## GeSi7 [R-3m]
r²SCAN+rVV10 results
atomic volume: 20 Å3/atom

## HfTaMn2Co4Sb4 [I-4]
the study of a magnetic slab (r²SCAN) results
theoretical surface energy gap for the insulating spin direction: 0.39 eV

## CoPd5Te4 [C2]
GGA-PBEsol results
calculated density: 9.13 g/cm3
energy above the convex hull of competing phases: 49 meV per atom
DOS(E_F): 0.46 per eV per atom

## Rb4BeNb2Te8 [P-1]
a learned potential, on slabs that it relaxed and DFT didn't results
Wulff-averaged surface energy from slabs optimized by a machine learning interatomic potential without DFT relaxation: 0.18 J m-2
fractional contribution of the dominant facet family to the Wulff surface area, using MLFF-relaxed rather than DFT-relaxed slabs: 29 %
flatness of the equilibrium crystal shape from slabs relaxed with a machine-learning potential rather than DFT: 1.12
elongation of the equilibrium crystal shape from slabs relaxed with a machine-learned potential rather than DFT: 1.32
Wulff shape sphericity (MLIP-relaxed slabs, no DFT relaxation): 0.87

## Y4Rh3 [I-43d], (310) slab
r2SCAN meta-GGA results
surface formation energy: 1.2 J m-2

## RaRhAl4 [P4/nbm]
r2SCAN meta-GGA results
magnetic moment: 0.0 μB/atom

## La2ThTe3 [Immm]
r2SCAN meta-GGA results
compression modulus: 66 GPa

## MnSnSb2 [I-42d]
HSE06+D3 results
magnetic moment: 0.0 μB/atom

## TaWCN [Pmm2], (001) surface
r2SCAN meta-GGA results
surface formation energy: 3.0 J m-2

## TmAu3 [I4/mmm]
DFT-LDA results
atomic volume: 18 Å3/atom
lab value: TmAu3 (Pmmn): volume 18.83 Å³/atom (diffraction)

## BiTi3O6 [P-1]
r2SCAN meta-GGA results
formation energy from the elements: -2.9 eV per atom

## Bi3B4Br5 [R3], (3-2-12) surface
r²SCAN+rVV10 results
remark: perhaps lowered by a distortion
surface formation energy: 0.2 J m-2

## Co5Pt4 [C2/m], (001) slab, slab: large
r2SCAN meta-GGA results
meta-GGA (r2SCAN) adsorption energy for *O: 1.37 eV

## Zn4VS5 [P1]
r2SCAN meta-GGA results
compression modulus: 73 GPa

## Ba2LaIn4B4N4 [P-6m2]
r2SCAN meta-GGA results
atomic volume: 21 Å3/atom

## CsCuTeS7 [P2_1]
a learned potential, on slabs that it relaxed and DFT didn't results
Wulff-averaged surface energy from slabs optimized by a machine learning interatomic potential without DFT relaxation: 0.14 J m-2
fractional contribution of the dominant facet family to the Wulff surface area, using MLFF-relaxed rather than DFT-relaxed slabs: 28 %
flatness of the equilibrium crystal shape from slabs relaxed with a machine-learning potential rather than DFT: 1.2
elongation of the equilibrium crystal shape from slabs relaxed with a machine-learned potential rather than DFT: 1.14
Wulff shape sphericity (MLIP-relaxed slabs, no DFT relaxation): 0.90

## HfIrGe [Pnma]
r2SCAN meta-GGA results
compression modulus: 211 GPa

## CsGaTe2 [I4/mcm]
r2SCAN meta-GGA results
magnetic moment: 0.0 μB/atom

## Na3Ca3NbO7 [R3]
HSE06 hybrid DFT results
magnetic moment: 0.0 μB/atom

## La4IrCu2Si3HI [R3m]
r2SCAN meta-GGA results
formation energy from the elements: -0.9 eV per atom

## FeCo2Si3 [Pnma], H_i
r2SCAN meta-GGA results
binding energy for single-H insertion: -0.37 eV
relaxation volume Ω_rel of an interstitial hydrogen atom: 1.7 Å^3
net spin moment change of the simulation cell after inserting one hydrogen atom: 0.00 Bohr magnetons

## FeB2 [P2_13]
r2SCAN meta-GGA results
calculated density: 5.42 g/cm3
energy above the convex hull of competing phases: 362 meV per atom
E_coh: 5.50 eV per atom
DOS(E_F): 0.23 per eV per atom

## CaYNiTaO6 [P21], (001) surface, against: GaAs
band alignment (HSE06, as a correction to r²SCAN+U) results
remark: from the mean of two faces 1.5 eV apart; about 1.6 eV more on a face of like energy
HSE06 valence band offset (hole barrier) from GaAs: 0.78 eV

## LaCuZn [Pnma], (101) slab
r2SCAN meta-GGA results
r²SCAN adsorption energy E_ads of molecularly adsorbed N2: -0.99 eV

## MgAs [Pbca]
HSE06 hybrid DFT results
theoretical minimum direct energy gap: 1.76 eV
theoretical band-gap energy (incl. SOC): 1.59 eV

## Sr4Ti3Nb2O15 [R-3m], (01-12) slab
r2SCAN meta-GGA results
ionization energy: 5.8 eV

## BaNiO3 [R32]
r²SCAN+U results
formation energy from the elements: -1.8 eV per atom

## Li13Zn11N12 [P1], (212) slab
r2SCAN meta-GGA results
surface formation energy: 0.9 J m-2

## Cd2SCl2 [P-3m1]
r²SCAN+rVV10 results
atomic volume: 23 Å3/atom

## Cu2Ga2Te3Se [C2]
r2SCAN meta-GGA results
ε_∞ (r2SCAN): 11.16

## Rb4KCuO3 [Immm]
r2SCAN meta-GGA results
theoretical bandgap energy: 1.5 eV

## BeSe [R3m], (11-20) surface
r2SCAN meta-GGA results
surface formation energy: 0.5 J m-2